First-principles data

calcite-type gallium borate, on the r2SCAN structure; r²SCANh; theoretical bandgap energy: 6.02 eV
rhombohedral potassium iodate (R3m, #160); revPBE (remark: it relaxed far from the starting structure); theoretical bandgap energy: 3.14 eV [lab value: KIO3 (P1): optical gap 4.02 eV (single crystal, 298 K, optical absorption edge)]
beta-RuP4 (P-1); DFT-HSE06; lattice constant a: 4.704 angstrom; b-axis length: 7.140 angstrom; c-axis lattice parameter: 7.507 angstrom; α: 111.17 °; ∠(a, c): 90.37 °; lattice angle γ: 100.42 ° [lab value: a = 4.713 Å (diffraction, on the paper's own axes)]
Fe3Al2Si4 (Cmcm, #63); B3LYP; μ_spin(Fe): 0.15 μB
RbCaF3 (rubidium calcium fluoride) (Pm-3m, #221); HSEsol; lattice constant a: 4.421 angstrom [lab value: a = 4.455 Å (cubic perovskite)]
rock-salt PbSe (Fm-3m), on the r2SCAN+rVV10 structure; r²SCAN+rVV10 with independent particles and G0W0's gap (remark: at long wavelengths); index of refraction: 4.00; optical birefringence: 0.000 [lab value: refractive index 4.6 (at 3000 nm)]
omeiite (OsAs2) (Pnnm, #58); AM05; lattice constant a: 5.414 angstrom; b-axis length: 6.177 angstrom; c-axis lattice parameter: 2.998 angstrom [lab value: a = 5.412, b = 6.19, c = 3.013 Å (on the paper's own axes)]
CeRhAs (Pnma, #62); r²SCAN+rVV10 (remark: in its own antiferromagnetic order); net magnetic moment μ: 0.00 Bohr magnetons per atom
rutile-type nickel fluoride; vdW-DF3-opt2; c33: 212 GPa; c44: 39.6 GPa; c66: 95.7 GPa [lab value: C33 220.8 GPa (300 K, ultrasonic pulse superposition), C44 46.5 GPa (300 K, ultrasonic pulse superposition), C66 99.4 GPa (300 K, ultrasonic pulse superposition)]
ferberite (iron tungstate) (P2/c, #13); optB86b-vdW; cell volume per atom: 10.9 Å³ per atom [lab value: volume 11.31 Å³/atom (diffraction)]
kagome CsTi3Bi5; DFT-PBEsol; net magnetic moment μ: 0.00 Bohr magnetons per atom
wurtzite magnesium telluride (P63mc, #186); r²SCAN-L; cell volume per atom: 33.3 Å³ per atom [lab value: volume 33.00 Å³/atom (diffraction)]
defect chalcopyrite zinc thiogallate (I-4, #82); vdW-DF3-opt2; theoretical bandgap energy: 2.22 eV
Dy4GaSbS9 (Aea2, #41); DFT-HSE06; cell volume per atom: 21.9 Å³ per atom [lab value: volume 21.73 Å³/atom (293 K, diffraction)]
half-Heusler ZrCoSb (F-43m); LAK; theoretical bandgap energy: 1.29 eV
α-aluminum oxyhydroxide; r²SCAN+D4; formation energy from the elements: -2.54 eV/atom [lab value: formation enthalpy -2000 kJ/mol for Al2O3(H2O) (diaspore, 298 K)]